First-principles data

TiSnS2Se2 [P3m1] by DFT-r2SCAN => hole effective mass (harmonic mean over directions) 0.202 m₀
Se [P3_121], (0001) biaxial strain, ε = -1% by PBE+D3(BJ) => calculated band gap Eg 0.36 eV [experiment: unstrained Se (grey (trigonal), P3121): band gap = 1.8 eV]
InScO3 [P3m1], (11-20) biaxial strain, ε = -1.2% by DFT-PBEsol => electron band mass 0.36 m₀
ordered In0.5Ga0.5ClBr [C2/m] by HSE06@PBE => calculated band gap Eg 2.65 eV
ordered Sn0.5Ge0.5S [R3m] by rev-vdW-DF2 => ΔHf -0.46 eV atom⁻¹
ordered In0.75Al0.25 [I4/mmm] by SevenNet-l3i5 (machine-learned potential) (remark: doubtful: it relaxed to a cell whose proportions differ from the given one's by over 8%) => ΔHf 0.11 eV atom⁻¹
Ti3C2Si MAX phase by DFT-PBE => DOS near EF (about ±0.4 eV) 0.312 states/eV per atom
Mg2AsCl [R3m] by DFT-PBEsol => mass density 2.546 g/cm^3, avg. NN distance rNN 2.531 Å, lattice constant a 4.366 Å, lattice constant c 18.84 Å, ⟨d⟩ from the As site to its 4 NNs 2.516 Å
ordered Cd0.5Mg0.5S0.5Te0.5 [R3m], (10-10) biaxial strain, ε = +1% by PET-MAD-S 1.6 (machine-learned potential) => atomic volume 29.1 A^3/atom
CdSiO3 [R-3], at 2 GPa by MS2 (remark: doubtful: it includes the strain energy of another functional's geometry) => enthalpy relative to the Pmn21 phase -165.3 meV per atom
ordered AlP0.5Sb0.5 [R3m], (0001) biaxial strain, ε = +1% by revTPSS => atomic volume 25.1 A^3/atom
Gd2TiN3 [Immm], (100) biaxial strain, ε = +2% by DFT-PBEsol => maximum distance from Ti to its first-shell neighbors 2.405 Å, perpendicular strain ε⊥ along the (100) normal -1.126 %
InNaO [P4/mmm], (001) biaxial strain, ε = +2% by PET-OMAD-S (machine-learned potential) => atomic volume 17.3 A^3/atom
wurtzite AlAs by r2SCAN+D3(BJ)-ATM => atomic volume 22.6 A^3/atom [experiment: AlAs (F-43m): volume = 22.67 Å³/atom (diffraction)]
LaCrGe3 [P63/mmc], +1.5% uniaxial strain along [11-20] by DFT-PBE => lattice constant a 6.219 Å, lattice constant c 5.739 Å, mass density 7.001 g/cm^3, avg. NN distance rNN 2.638 Å, shortest Cr–X distance (X in the first shell) 2.509 Å, maximum distance from Cr to its first-shell neighbors 2.525 Å [experiment: unstrained LaCrGe3 (P63/mmc): a = 6.198, c = 5.765 Å (polycrystal, 295 K, powder X-ray diffraction)]
Hf4TiC2N3 [R3m], +1.5% strain along [0001], no Poisson relaxation by DFT-r2SCAN => avg. NN distance rNN 2.249 Å, shortest Ti–X distance (X in the first shell) 2.201 Å, maximum distance from Ti to its first-shell neighbors 2.232 Å